With r2SCAN, we obtain for the V_Si[0] defect (next to 4 Ni, 2 Pt and 2 Si) in PtNiSi2 (Pmc21) (supercell of 32 atoms) a density of states within about 0.4 eV of the Fermi energy of 0.240 states/eV per atom.

Calculations on the TaSi2 (001) surface (I4/mmm) (4.1 Å thin film) with revPBE yield a calculated energy band gap of 0.00 eV. Experimentally, bulk TaSi2 (P6422) has a band gap of 0 eV (a metal, no gap).

With r2SCAN, we obtain for the (11-20) surface of Ga2In3As5 (R3m) (4.2 Å film) a specific surface energy of 0.46 J m-2.

With HSEsol, we obtain for the ordered Mg0.75Zn0.25O (11-20) surface (R-3m) (6.0 Å thin film) a calculated energy band gap of 2.96 eV.

Calculations on the α-Ge (001) surface (8.5 Å film with H-terminated surfaces) with PBEsol yield a valence band maximum below the vacuum level of 4.80 eV.

Calculations on Sn3GeSi2N8 (Pm) with PBE yield a unit-cell parameter a of 8.333 Å, a b of 3.208 Å and a c lattice constant of 8.392 Å.

Calculations on the ordered Ga0.75Al0.25As (11-20) surface (P3m1) (6.0 Å thin film) with PBEsol yield a nearest-neighbor distance averaged over all atoms of 2.444 Å, a geometric slab thickness excluding atomic radii of 4.465 Å and a shortest interatomic contact of 2.416 Å.

Calculations on the V_Ta[0] defect in TaNbC (P3m1) (supercell of 27 atoms) with PBE yield an average outward relaxation of the first-neighbor shell around the defect of 0.084 Å and a largest displacement magnitude among host-lattice atoms of 0.084 Å.

Calculations on the body-centered cubic Nb (111) surface (10.5 Å thin film) with PET-OMAD-S (machine-learned potential) yield a specific surface energy of 2.42 J m-2. Experiment gives Nb (Im-3m) a mean surface energy of 2.1 J/m² (high temperature, printed temperature unit doubtful).

With r2SCAN, we obtain for diamond cubic Si (Fd-3m) an atomic volume of 20.1 Å³ per atom. As measured, Si (Fd-3m) has a volume of 20.02 Å³/atom (300 K, diffraction).

With r2SCAN+D3(BJ), we obtain for ordered In0.5Al0.5As (Cm) a calculated energy band gap of 1.13 eV.

With SevenNet-0 (machine-learned potential), we obtain for the ordered Hf0.5Zr0.5 (11-20) surface (P-6m2) (16.1 Å thin film) a specific surface energy of 1.67 J m-2.

Calculations on rock-salt ScS (Fm-3m) with r2SCAN (remark: doubtful: it includes the strain energy of another functional's geometry) yield a formation energy from the elements of -2.11 eV/atom. Experiment gives it a formation enthalpy of -413 kJ/mol (NaCl type, 298 K).

Calculations on the Re_i[0] defect in Re3MoO12 (P4/mmm) (supercell of 32 atoms) with r2SCAN yield a largest displacement magnitude among host-lattice atoms of 0.690 Å.

Calculations on the Ta (110) surface (Im-3m) (18.5 Å thin film) with rVV10 yield an electron work function of 4.98 eV. As measured, it has a work function of 4.8 eV (bcc, (110) face).

With PBEsol+D3, we obtain for the O_N defect (site 5 of 8) in ordered Ge0.5Si2.5N4 (Pm) (1 in every 16 substituted) a calculated widest band gap in the vicinity of the Fermi level of 3.486 eV and a calculated ε(lowest unoccupied) − ε(highest occupied) of 0.000 eV.